When Ba2P (Fm-3m, cubic) is calculated with HISS+SOC, the calculated energy band gap is 0.00 eV.
We ran DFT-PBEsol on CaZr2TeO8 (Cmmm) (-1.5% biaxial strain in the (001) plane) and found that its volume is 12.5 Å³/atom.
We ran PET-MAD-S 1.6 (machine-learned potential) on Pb4SnS4Se (R-3m, rhombohedral) (-2% isotropic strain within the (0001) plane) and found that its lowest zone-center optical phonon frequency (negative if imaginary) is 28.76 cm⁻¹.
We ran DFT-HSE06 on Mo (Cccm, orthorhombic) and found that its DOS within ~0.2 eV of EF is 0.810 states/eV per atom.
Measurements on BaSnO3 (cubic perovskite, Pm-3m) find a smallest direct gap of 3.57 eV (single crystal, 300 K, STEM-EELS). We ran DFT (LDA) on BaSnO3 (Cmcm, orthorhombic) and found that its calculated minimum direct energy gap is 2.380 eV.
When LaMn2Ga2 (I4/mmm, tetragonal) is calculated with MACE-MPA-0 (machine-learned potential) (remark: not the ground state; without LO-TO splitting), the highest-frequency Γ mode without LO–TO splitting is 210 cm⁻¹.
When Pd7PtIn4 (P-1, triclinic) is calculated with DFT-PBEsol, the incompressibility is 161 GPa.
When SrCa2LaNi (P4/mmm, tetragonal) (-2.25% biaxial (100) strain at constant perpendicular cell length) is calculated with SevenNet-l3i5 (machine-learned potential), the lowest zone-center optical phonon frequency (negative if imaginary) is -75.61 cm⁻¹.